Calculated properties

Compound & Symmetry & Case & Functional & Remark & Result & lab value \\
\hline
Co6FeLa3Ru2 & C2/m, #12 & - & r2SCAN-L & - & average DOS within approximately ±0.4 eV of the Fermi level 0.948 states/eV per atom; DOS spin polarization near EF -37.43 %; largest on-site spin moment 2.468 μ_B & - \\
SC16 GaAs & Pa-3 & +3% uniaxial strain along [001] & DFT (PBEsol) & - & strain-induced change in total energy 5.922 meV atom⁻¹; σ (uniaxial, tension positive) 3.081 GPa & - \\
Ga4GeS2Si & I-4, #82 & - & GAM & doubtful & hole effective mass mh* harmonically averaged over directions 0.219 m_0 & - \\
CdMg3O4 & P4/mmm, #123 & - & DD-RSH-CAM & - & calculated bandgap 4.2 eV & - \\
Nb3S8W & C2/m, #12 & - & DFT-LDA & - & average DOS within approximately ±0.4 eV of the Fermi level 0.481 states/eV per atom & - \\
HfZr3Cu2 & P4mm & - & HSE06 hybrid DFT & - & bulk modulus K 111 GPa & - \\
lithium gallium sulfide & P-4m2, #115 & - & DFT (PBEsol) & - & lowest Γ-point phonon frequency excluding acoustic modes (imaginary reported as negative) 115.3 cm⁻¹; κl,avg (300 K) 25.24 W/mK; basal-plane (⊥ c) lattice thermal conductivity at T = 300 K 32.20 W/mK; lattice thermal conductivity in the c direction at 300 K 11.32 W/mK; κl,avg (300 K, no isotope scattering) 26.13 W/mK; orientationally averaged electronic relative permittivity εr,∞ 5.051 & LiGaS2 (Pna21): thermal conductivity 8.44 W/(m K) (along a, 296.5 K, laser flash), thermal conductivity 10.06 W/(m K) (along c, 296.6 K, laser flash) \\
FeSe2TaTe & Pm, #6 & - & rev-vdW-DF2 & not the ground state; doubtful: it includes the strain energy of another functional's geometry & E_mix (ref. FeTaTe3 and FeTaSe3, both P21/m) 21.26 meV atom⁻¹ & - \\
Mg2CdZnS4 & Cm & - & r2SCAN+D3(BJ)-ATM & - & effective mass of electrons 0.23 m_0 & - \\
inverse spinel Mg2TiO4 & Imma & - & HSE06 hybrid DFT & - & V/N 11 A^3/atom & - \\
AlInO6SnSr & R3, #146 & biaxially strained by +2% in the (11-20) plane, cell otherwise fixed & DFT (PBEsol) & - & strain-induced change in total energy 7.962 meV atom⁻¹; ⟨σ∥⟩ (tension positive) 4.230 GPa & - \\
AlGaZn2 & C2/m, #12 & - & MACE-MPA-0 (machine-learned potential) & doubtful: it relaxed to a cell whose proportions differ from the given one's by over 8% & V/N 16 A^3/atom & - \\